When a slab cut parallel to the (100) plane of SnSrP (roughly 9 angstroms thick, using the ordered phase's crystallographic axes, outermost tin atoms replaced by cadmium) is calculated with PBEsol, the average nearest-neighbor distance is 2.593 angstrom, the thickness between the outermost atoms is 6.540 angstrom and the distance from a substituted site to the nearest host atom in the film is 2.416 angstrom.

We ran PBE on orthorhombic RhIrBa2Sr2O8 (No. 38) (remark: doubtful: it includes the strain energy of another functional's geometry) and found that its formation energy from the elements is -1.90 eV atom⁻¹.

In the lab, InCuO2 (R-3m) shows a volume of 13.60 Å³/atom (diffraction). We ran MACE-MPA-0 (machine-learned potential) on delafossite InCuO2 and found that its mean atomic volume is 14.4 A^3/atom.

We ran PBE on the (11-20) surface of Sc3AlN4 (R-3m) (4.7 Å film) and found that its average nearest-neighbor distance is 2.063 angstrom, its z_max − z_min of the slab's atomic positions is 3.104 angstrom and its shortest nearest-neighbor distance is 1.898 angstrom.

When substitutional gallium on the germanium site (Ga_Ge) in rhombohedral Ge3Si3N8 (No. 146) (1/6 substitution) is calculated with mBJ, the total magnetization of the cell is 1 μ_B and the largest local magnetic moment (spin contribution) is 0.460 μ_B.

When substitutional iron on the ruthenium site (Fe_Ru) (site 2 of 2) in orthorhombic Ru3OsB8 (No. 38) (1/9 substitution) is calculated with r2SCAN, the density of states N(E) averaged over approximately EF ± 0.4 eV is 0.220 states/eV per atom.

When rhombohedral AlGaAsSb (No. 160) is calculated with PBE (remark: without LO-TO splitting), the ω_max(Γ) is 311 cm-1.

We ran LDA on NbSn2Se6 (C2/m) (remark: doubtful: it includes the strain energy of another functional's geometry) and found that its formation energy from the elements is -0.49 eV atom⁻¹.

Measurements on GeSe (Pnma) find an electron affinity of 4.27 eV (ionisation energy less the band gap). We ran HSE06@PBE on an isolated sheet of alpha-GeSe (2L) and found that its conduction band minimum below the vacuum level is 3.35 eV.

We ran PBE on CuAu-ordered Ga2SbAs and found that its mean atomic volume is 26.8 A^3/atom.

In experiments on bulk HfO2 (monoclinic, P21/c), the smallest direct gap is 5.61 eV (powder, 300 K, diffuse reflectance). We ran WC on a (100)-oriented tetragonal HfO2 surface (slab thickness = 5.4 Å) and found that its computed direct band gap is 2.620 eV.

When substitutional scandium on the molybdenum site (Sc_Mo) in molybdenite (MoS2) (No. 194) (1/8 substitution) is calculated with MACE-MPA-0 (machine-learned potential) (remark: doubtful: it includes the strain energy of another functional's geometry), the ΔE_sub is -0.29 eV.

We ran PBEsol on a (101)-oriented tetragonal AlKTe2 surface (No. 140) (slab thickness = 8.0 Å) and found that its average nearest-neighbor distance is 2.795 angstrom, its z_max − z_min of the slab's atomic positions is 6.668 angstrom and its shortest nearest-neighbor distance is 2.465 angstrom.

When a (110)-oriented tetragonal Zr2CN surface (No. 123) (slab thickness = 9.3 Å) is calculated with WC (remark: doubtful: it includes the strain energy of another functional's geometry), the surface formation energy is 1.61 J/m^2.

We ran PBE+D3(BJ) on substitutional tantalum on the tin site (Ta_Sn) (site 1 of 2) in trigonal PtSnS4 (No. 156) (1/6 substitution) and found that its a-axis length is 3.606 angstrom, its c is 21.72 angstrom, its average of the 6 shortest interatomic distances from the doping site is 2.466 angstrom and its lattice volume change on a per-atom basis is -0.383 %.

We ran PET-OMAD-S (machine-learned potential) on the (100) surface of gamma-TiCu (P4/nmm) (7.7 Å film) and found that its surface formation energy is 2.28 J/m^2.